[HSE06] Fe-Co-Al compound Fe4CoAl (P4/mmm, #123), (110) surface plane, 7.9 Å film: density of states within about 0.2 eV of the Fermi energy = 0.292 states/eV per atom, spin polarization near the Fermi level = -4.27 %, largest on-site spin moment = 3.259 μB
[LDA] Ag2CdGeSe3Te (Amm2, #38): density of states within about 0.4 eV of the Fermi energy = 0.302 states/eV per atom
[LDA] Ba-In compound Ba2In (Pnma, #62), (010) surface plane, 5.8 Å film: computed E_g = 0.00 eV
[r2SCAN] Mg3CdS4 (P-43m), Te substituting for S, 1 in 16: computed widest gap in the density of states around E_F = 2.787 eV, computed HOMO-LUMO gap = 2.787 eV
[MS-PBEl] Ti-Nb-Sn compound Ti2NbSn (P4/mmm, #123), neutral Ti_{Sn}, 32-atom cell, from the pure elements (remark: doubtful: it includes the strain energy of another functional's geometry): defect formation energy = 1.97 eV
[r2SCAN] cesium yttrium zinc telluride CsYZnTe3 (Cmcm, #63): lattice parameter a = 4.421 Å, b lattice parameter = 17.10 Å, lattice parameter c = 11.73 Å; vs experimental value: a = 4.386, b = 16.712, c = 11.61 Å (153 K, diffraction, on the paper's own axes)
[PBEsol] La-Zn-Ga-Sn compound La2Zn4Ga3Sn (C222, #21), Zr_{La}, 1 in 6: density of states within about 0.4 eV of the Fermi energy = 0.279 states/eV per atom
[rev-vdW-DF2] Ta2IrRu5Si4 (I4/mmm): computed E_g = 0.00 eV